Computed values

Task: estimate the r²SCAN result for wurtzite magnesium telluride (-0.75% biaxial strain in the (0001) plane).
Answer: theoretical lowest direct band-gap energy E_dir 3.163 eV
Experimentally, unstrained MgTe (β, wurtzite, P63mc) has a band gap of 3.49 eV (direct).

Task: estimate the r²SCAN+D4 result for In3Al2P5 in I-4m2.
Answer: theoretical lowest direct band-gap energy E_dir 1.661 eV
Experiment gives In3Al2P5 (alloy, P63mc) a band gap of 2.23 eV (nanostructure, 300 K, photoluminescence).

Q: What does HSE give for TlAuI2 in C2/m (+1% uniaxial strain along [001], other dimensions held)?
A: The theoretical lowest direct band-gap energy E_dir is 2.961 eV.

Task: estimate the GGA-PBEsol result for AgSnGaF6 in P3 (-3% biaxial strain in the (0001) plane).
Answer: theoretical lowest direct band-gap energy E_dir 3.664 eV